First-principles data

| compound | method | average volume per atom [Å3/atom] | experiment |
|---|---|---|---|
| B82 Ni2In | DFT-PBE | 14 | volume 13.56 Å³/atom (diffraction) |